Calculations on neutral V_Sc in ScGaAl2O6 (R3) (40-atom supercell, elemental reference states) with DFT (PBEsol) (remark: doubtful: it includes the strain energy of another functional's geometry) yield a ΔEf of 13.06 eV. Calculations on a tetragonal LaC2(1 1 0) slab (I4/mmm) (film 8.3 angstroms in thickness) with optB88-vdW yield a work function of 2.47 eV. With DFT-LDA, we obtain for a two-dimensional crystal of VSSe (P3m1) (1L) (remark: doubtful) a density of states N(E) averaged over approximately EF ± 0.2 eV of 0.887 states/eV per atom. With PBEsol+U, we obtain for HfZrTiGeO8 (P222) an electron effective mass m* of 2.22 m0. With DFT (PBE), we obtain for Br_Cl in SrCl2 (Pnnm) (1 of 16 replaced) a substitution energy of 0.45 eV. Calculations on a neutral O interstitial in rock-salt BaSe (Fm-3m) (32-atom cell) with PW91 yield a calculated max. energy gap near EF of 1.984 eV and a calculated HOMO-LUMO gap of 1.984 eV. When undoped BaSe (Fm-3m) is measured, the band gap is 3.58 eV. With DFT (PBE), we obtain for a Cs2NaBr3(11-20) slab (P-3m1) (film 9.5 angstroms in thickness) an E_vac − E_CBM of 1.62 eV. Calculations on neutral Mo_W (next to 6 S) in W2Mo2S7Te (P3m1) (36-atom supercell, elemental reference states) with PET-OMat-S+D3(BJ) (machine-learned potential) yield a ΔEf of -0.17 eV. Calculations on a neutral Ge vacancy in zinc-blende SiGe (F-43m) (54-atom cell) with optB88-vdW (remark: doubtful) yield a total magnetic moment per cell of 0.191 Bohr magnetons and a largest local spin magnetic moment μ_spin of 0.027 Bohr magnetons. Calculations on the (11-20) surface of AlH3 (R-3c) (8.8 Å film) with DFT (PBEsol) yield a specific surface energy of 0.71 J/m². With r2SCAN meta-GGA, we obtain for Fe substituting for Zn (site 3 of 5) in MgZn5O6 (Cm) (20% Fe) a unit-cell parameter a of 11.91 angstrom, a b lattice parameter of 3.282 angstrom, a cell parameter along the c axis of 7.560 angstrom, an average of the 4 shortest interatomic distances from the doping site of 1.982 angstrom and a change in average atomic volume of 0.985 %. With HSE06@PBE, we obtain for a slab cut parallel to the (11-20) plane of InGaN2 (~8 Å thick, indexed on the ordered crystal's axes) a VBM depth below vacuum of 6.13 eV. Calculations on a HfSn2(0001) slab (P6222) (film 7.6 angstroms in thickness) with r2SCAN meta-GGA yield a density of states N(E) averaged over approximately EF ± 0.2 eV of 0.755 states/eV per atom. Calculations on In3GaSe4 (P3m1) with r2SCAN+D3(BJ) yield a calculated max. energy gap near EF of 0.754 eV and a calculated HOMO-LUMO gap of 0.754 eV. With DFT (PBEsol), we obtain for TiMoN2 (P-3m1) (remark: without LO-TO splitting) a maximum zone-center phonon frequency (no LO-TO splitting) of 624 cm^-1. With r2SCAN meta-GGA, we obtain for neutral V_Al in Ag3Cu3AlSn (Pm) (32-atom supercell, elemental reference states) a ΔEf of 1.60 eV. Calculations on SnSi5Ge3C3 (Pm) with DFT-LDA yield a density of states N(E) averaged over approximately EF ± 0.4 eV of 0.101 states/eV per atom. Calculations on neutral Mo_Te (next to 3 Mo) in TiMoS2Te2 (P3m1) (supercell of 24 atoms) with rev-vdW-DF2 (remark: doubtful) yield a density of states N(E) averaged over approximately EF ± 0.4 eV of 0.631 states/eV per atom. Calculations on the (100) surface of Si3CGe2 (I-4m2) (7.2 Å film) with DFT (PBEsol) yield a specific surface energy of 1.00 J/m². Calculations on neutral O_i in YLuSi2O7 (C2) (supercell of 33 atoms) with DFT (PBEsol) yield a maximum displacement of a host atom from its unrelaxed position of 0.966 angstrom. Calculations on W2NbC3 (Cm) with SCAN yield a density of states N(E) averaged over approximately EF ± 0.4 eV of 0.355 states/eV per atom. Calculations on YCu2Er (Fm-3m) with r2SCAN meta-GGA yield a density of states N(E) averaged over approximately EF ± 0.2 eV of 0.819 states/eV per atom, an average Fermi velocity of 3.112 10⁵ m/s, an electron spin polarization in an energy window around EF of -34.47 % and a largest local spin magnetic moment μ_spin of 2.880 Bohr magnetons. Calculations on a sheet of ZrSSe (P3m1) (5 layers) with HSE06@PBE (remark: doubtful) yield an E_vac − E_CBM of 5.02 eV. Calculations on the (11-20) surface of ilmenite CdSnO3 (R-3) (11.0 Å film) with r2SCAN+D3(BJ) yield a calculated smallest direct gap of 1.613 eV. As measured, bulk CdSnO3 (ilmenite, R-3) has a band gap of 3.07 eV. With HSE06 hybrid DFT, we obtain for an Al5P4As(1 0 0) slab (I-4) (film 8.8 angstroms in thickness) a calculated band gap Eg of 1.19 eV. Calculations on Si_Sb in Ga2AsSb (P3m1) (1 of 9 replaced) with SevenNet-0+D3(BJ) (machine-learned potential) yield a substitution energy of 0.38 eV. Calculations on a TiNiSi2(1 0 0) slab (Pmn21) (film 5.7 angstroms in thickness) with DFT (PBE) yield an average distance from each atom to its closest neighbor of 2.416 angstrom, a slab thickness between the outermost nuclei of 4.096 angstrom and a shortest interatomic distance of 2.312 angstrom. With DFT-LDA, we obtain for YScAlN3 (Imm2) a calculated band gap Eg of 0.47 eV. Calculations on an InGa3N4(0 1 0) slab (Cm) (film 8.2 angstroms in thickness) with optB86b-vdW yield a VBM depth below vacuum of 5.78 eV. Calculations on Ag_Zn (4-fold site) in Zn2Mn3O8 (P63mc) (1 of 4 replaced) with HSEsol yield a calculated max. energy gap near EF of 1.034 eV, a calculated HOMO-LUMO gap of 0.000 eV, a total magnetic moment per cell of 17 Bohr magnetons and a largest local spin magnetic moment μ_spin of 3.040 Bohr magnetons. With DFT (PBE), we obtain for Pb_Li in ScLiSn (F-43m) (1 of 8 replaced) a unit-cell parameter a of 6.423 angstrom, an average of the 8 shortest interatomic distances from the doping site of 3.003 angstrom and a change in average atomic volume of 4.577 %. Calculations on In4AlP3As2 (P1) with DFT (PBE) yield a unit-cell parameter a of 4.202 angstrom, a b lattice parameter of 7.297 angstrom, a cell parameter along the c axis of 9.403 angstrom, a ρ_calc of 4.596 g/cm3, an average distance from each atom to its closest neighbor of 2.530 angstrom and an average distance from Al to its 4 nearest neighbors of 2.465 angstrom.